DFT results

L21 Mn2VGa by r²SCAN+D4 => mean atomic volume 13.7 Å³/atom [experiment: volume = 14.15 Å³/atom (diffraction)]